Calculated properties

hexagonal cesium cadmium bromide / revPBE / theoretical smallest direct gap: 3.102 eV; vs observed: optical gap 4.1 eV (experimental value quoted from earlier work)
ordered Ge₀.₆₂₅Si₀.₃₇₅ in P3m1 / PBE0 / theoretical smallest direct gap: 1.581 eV
BaTiO2S in Pmm2, -1.6% biaxial strain in the (010) plane / DFT (PBEsol) / theoretical smallest direct gap: 1.505 eV
Hg6Si2O7 in C2/m, +1.6% uniaxial strain along [100], other dimensions held / DFT-LDA / theoretical smallest direct gap: 1.216 eV
ordered Ga₀.₁₂₅Al₀.₈₇₅As₀.₅Sb₀.₅ in Cm / DFT (PBEsol) / theoretical smallest direct gap: 0.427 eV
rutile-type zirconia / DFT (PBEsol) / theoretical smallest direct gap: 3.547 eV; vs observed: ZrO2 (monoclinic, P21/c): smallest direct gap 5.3 eV (electron energy loss spectroscopy)
ordered ZnS₀.₅Se₀.₅ in P3m1, biaxial ε_∥ = +2%, (0001) plane / DFT (PBEsol) / theoretical smallest direct gap: 1.432 eV
Sb₆SSe₂Te₆, two-dimensional (2D) nanosheet / DFT (PBE) / theoretical smallest direct gap: 0.876 eV
strontium germanate (SrGeO₃) in R32 / DFT (PBEsol) / theoretical smallest direct gap: 1.521 eV; vs observed: SrGeO3 (cubic perovskite, Pm-3m): smallest direct gap 3.5 eV
aluminum antimonate (AlSbO₄) in P3₁21, biaxial ε_∥ = -3%, (0001) plane / PBE+D4 / theoretical smallest direct gap: 2.669 eV
MgVAsO₆ in Cm, 3 GPa / HSE06 hybrid DFT / theoretical smallest direct gap: 3.858 eV
tantalum pentoxide (Ta₂O₅) in Cmmm, biaxial ε_∥ = -0.5%, (100) plane / HSE06@PBE / theoretical smallest direct gap: 4.603 eV; vs observed: unstrained Ta2O5 (Amm2): band gap 4.0 eV (powder, diffuse reflectance)
arsenic telluride (As₂Te₃), two-dimensional (2D) nanosheet, biaxial strain ε_∥ = +4.8% / DFT (PBE) / theoretical smallest direct gap: 0.502 eV
SiGe₂N₄ in P2₁/m / PW91 / theoretical smallest direct gap: 2.951 eV
MgZn₂O₃ in Cm, +1% strain applied along the [010] axis / HSE06@PBE / theoretical smallest direct gap: 3.136 eV; vs observed: MgZn2O3 (alloy, P63mc): band gap 3.99 eV (film, optical transmission)
ordered MoS₁.₅Se₀.₅ in Imm2, biaxial ε_∥ = +3%, (001) plane / GFN1-xTB (tight binding) (remark: doubtful: it relaxed to a cell whose proportions differ from the given one's by over 8%) / theoretical smallest direct gap: 0.764 eV